Computed values

crystal	space group	case	measured	functional	remark	calculated band gap Eg [eV]
rock-salt ZrN	-	under +4.5% shear between [001] and [110]	unstrained ZrN (Fm-3m): band gap = 0 eV (a metal, no gap)	HISS	-	0.00
CrGa2Se4	P-3m1	constrained to the CrGa2S4 lattice	-	HSE06	-	0.00
wolframite InTaO4	-	+1% strain applied along the [010] axis	-	HISS	-	6.20
Hg2Pb2SSeTe2	Cmm2	-	-	LDA	-	0.00
Mo3AlCN	P-3m1	-	-	HISS	-	0.00
Li3Sb	Pm-3n	-	Li3Sb (hexagonal, P63/mmc): band gap = 1.0 eV (n-type photocathode)	M06-HF	-	5.14
NaY2AgSe4	P2/m	-3% strain applied along the [010] axis	-	r2SCAN	-	1.75
Ga3Al2P2Sb3	R3m	-	-	PBEsol	doubtful: the gap is so narrow that the bands may be crossed or inverted	0.12
rock-salt GaTe	-	-	GaTe (monoclinic layered, C2/m): band gap = 1.66 eV (photoluminescence)	HISS	-	0.00
Ta5V	P4/mmm	+1.5% uniaxial strain along [110]	-	HSE06	-	0.00
SrPtO3	Imma	-	-	HSE06	-	1.40
InGa5P6	P31m	constrained to the InGa5As6 lattice	-	AM05	-	0.67